{"compound": "3R-MoSe2", "system": "+2% uniaxial strain along [0001]", "method": "r²SCAN+D3(BJ)", "mean electron effective mass [electron masses]": 0.62, "observed": "MoSe2 (1H monolayer, P63/mmc): electron mass 0.8 m_e (monolayer, temperature dependence of Shubnikov-de Haas oscillation amplitude)"}